According to HLE17, Ba2CPNIBr [No. 6] (remark: doubtful) has a mh* (harmonic average over directions) of 2.347 m_e. At the r²SCAN+D4 level, MgS [No. 156] shows a mean atomic volume of 22 Å³/atom. In the lab, MgS (Fm-3m) shows a volume of 17.61 Å³/atom (diffraction). According to v2-sregTM, Pd8Ag [No. 139] (+3.6% biaxial strain in the (001) plane) has a theoretical band-gap energy of 0.0 eV. According to GFN1-xTB (tight binding), WSSe [Pm] (remark: doubtful: it relaxed to a cell whose proportions differ from the given one's by over 8%) has a mh* (harmonic average over directions) of 0.716 m_e. According to HSE06, VPt3 [No. 194] has a net magnetic moment μ of 0.3 Bohr magnetons per atom. Measurements on VPt3 (Pm-3m) find a saturation moment per atom of 0.025 μB (4.2 K, high-field magnetization to 150 kOe). At the r²SCAN level, Ga2Al8P4Sb5As [No. 5] (+2% biaxial strain in the (001) plane) shows a mean atomic volume of 25 Å³/atom. At the PBEsol level, LaLuO3 [No. 156] shows a me* of 1.07 m_e. At the AM05 level, RbScTe2 [No. 166] shows a mean atomic volume of 33 Å³/atom.